Computed values

formula; space group; case; theory; remark; volume [Å3/atom]; measured
CoNiSb4V2; P-3m1, No. 164; biaxially strained by -1.5% in the (0001) plane; PBEsol; -; 17.5; -
F3Sb; P6_3/mmc, No. 194; -; PBEsol; -; 12.0; F3Sb (Ama2): volume 16.76 Å³/atom (diffraction)
Al3Np; Pm-3m, No. 221; -; SevenNet-0 (machine-learned potential); not the ground state; 19.2; -
W3GaC2; P63/mmc; at 4 GPa; r²SCAN; -; 12.2; -
LaMgNi2Sb2; P-3m1, No. 164; -; PBEsol; -; 19.7; -
Br6C18; Fdd2, No. 43; at 4.5 gigapascals; vdW-DF2; -; 16.8; Br6C18 (Fdd2) at ambient pressure: volume 19.28 Å³/atom (150 K, diffraction)
C30H32N2O2; P-1, No. 2; at 1 gigapascals; HSE06+D3(BJ); -; 8.0; C30H32N2O2 (P-1) at ambient pressure: volume 9.14 Å³/atom (293 K, diffraction)
Mg2SnTe3; P-3m1, No. 164; -; r²SCAN; -; 28.5; -